DFT results

Heusler Ni2CuSn by PET-OMat-S (machine-learned potential) -> cell volume per atom 13 Å3/atom [experiment: volume 13.05 Å³/atom (diffraction)]
Pd2CuGa (#123), -0.8% biaxial strain in the (001) plane by PBEsol+SOC -> density of states within about 0.2 eV of the Fermi energy 0.189 states/eV per atom, average v_F 5.962 10⁵ m/s
Au2Al (#194) by LDA -> ΔH_f -0.3 eV atom⁻¹ [experiment: Au2Al (γ): formation enthalpy -104.7 kJ/mol]
CaPb3 (Pm-3m) by GW (G₀W₀@PBE) (remark: doubtful) -> density of states within about 0.2 eV of the Fermi energy 0.514 states/eV per atom, average v_F 4.681 10⁵ m/s